Simulation summary

| formula | space group | case | functional | remark | result | observed |
|---|---|---|---|---|---|---|
| Mg3SnSi2O8 | C2/m | -2% biaxial strain in the (100) plane | DFT-r2SCAN | - | electron effective mass m* 1.92 m_0 | - |
| Ni2MgB2 | I4/mmm | - | DFT-PBEsol | - | density 5.578 g/cm3; average nearest-neighbor distance 2.059 Å; length of lattice vector a 3.420 Å; lattice constant c 8.313 Å; average Ni-site bond length (4 nearest neighbors) 2.084 Å | - |
| NiPt2CoMn2 | P4mm | - | r2SCAN+rVV10 | not the ground state | magnetic moment 1.92 Bohr magnetons per atom | - |
| MnMgRb2F6 | P4/mmm | - | DFT-HSE06 | not the ground state | largest local magnetic moment (spin contribution) 4.651 μB | - |
| Ni3TaSi2 | C2/m | - | PET-OMat-S (machine-learned potential) | without LO-TO splitting | ω_max(Γ) 477 cm⁻¹ | - |
| SrHg3Ga | I4mm | - | DFT-PBEsol | - | average DOS within approximately ±0.2 eV of the Fermi level 0.437 states/eV per atom | - |
| C18H10F3NO6S4 | P-1 | at 3 GPa | M06-HF | - | calculated E_g^dir 6.654 eV | - |
| CuAl2-type FeGe2 | - | +1.5% uniaxial strain along [001], other dimensions held | DFT-r2SCAN | - | reflectivity at 589 nm 55.21 %; optical constant n at 589 nm 3.922; optical constant k at λ = 589 nm 3.286; optical constant n at 193 nm 1.216; optical constant k at λ = 193 nm 2.981 | - |
| PdK2Te2 | Cmc21 | - | MACE-MPA-0 (machine-learned potential) | - | E_f -0.81 eV/atom | - |
| double perovskite CuSr2TeO6 | - | - | DFT-PBEsol | - | calculated energy band gap 0.33 eV | - |
| CuCoIrTi | F-43m | on the lattice of TiIrCoAl | r2SCAN+rVV10 | - | average DOS within approximately ±0.2 eV of the Fermi level 0.926 states/eV per atom; mean Fermi velocity ⟨v_F⟩ 2.220 10⁵ m/s; spin polarization near the Fermi level -75.50 %; largest local magnetic moment (spin contribution) 1.508 μB | - |
| In5Lu3 | Cmmm | on the lattice of Sc3In5 | DFT-r2SCAN | - | Θ_D (elastic) 246.3 K | - |
| LuOH | F-43m | - | DFT-r2SCAN | - | electron effective mass m* 0.59 m_0 | - |
| C18H22Al2O4Se2 | P-1 | at 1 GPa | HSE06+D3 | - | calculated energy band gap 4.69 eV | - |
| Sn3Cu3Pd4Ni2 | P3m1 | at 2 GPa | DFT-r2SCAN | - | calculated energy band gap 0.00 eV | - |
| ScFe2CoC | P4/mmm | - | SevenNet-l3i5 (machine-learned potential) | - | lowest optical-branch frequency at the BZ center (negative for an imaginary mode) -203.7 cm⁻¹ | - |
| NaAgBaMnV2O8 | P3m1 | - | DFT-r2SCAN | - | atomic volume 13.9 A^3/atom | - |
| CuIrBr6 | C2/m | - | rev-vdW-DF2 | - | average DOS within approximately ±0.2 eV of the Fermi level 0.856 states/eV per atom; spin polarization near the Fermi level 4.85 %; largest local magnetic moment (spin contribution) 0.181 μB | - |
| CdYAsO | P4/nmm | - | DFT-r2SCAN | without LO-TO splitting | ω_max(Γ) 458 cm⁻¹ | - |
| PdNiSi2 | P21/m | at 6 GPa | DFT-r2SCAN | - | length of lattice vector a 5.316 Å; b-axis lattice constant 3.360 Å; lattice constant c 5.805 Å; density 7.087 g/cm3; average nearest-neighbor distance 2.309 Å; Si-site bond distance averaged over the first neighbor shell 2.424 Å | - |
| Ga4LaCa | F-43m | on the lattice of CaLaAl4 | DFT-PBEsol | - | average DOS within approximately ±0.2 eV of the Fermi level 0.574 states/eV per atom | - |
| RuSb | Pnma | - | DFT-HSE06 | - | calculated energy band gap 0.00 eV | band gap 0 eV (a metal, no gap) |
| BiYO2Se | Cmcm | +2.4% biaxial strain in the (100) plane | DFT-PBEsol | - | hole effective mass (harmonic mean over directions) 0.575 m_0; E(ε) − E(0) 9.839 meV atom⁻¹; mean in-plane stress σ_∥ (positive = tensile) 3.587 GPa | - |
| NiCo2Ti | I-4m2 | - | DFT (LDA) | doubtful: it includes the strain energy of another functional's geometry | E_f -0.29 eV/atom | - |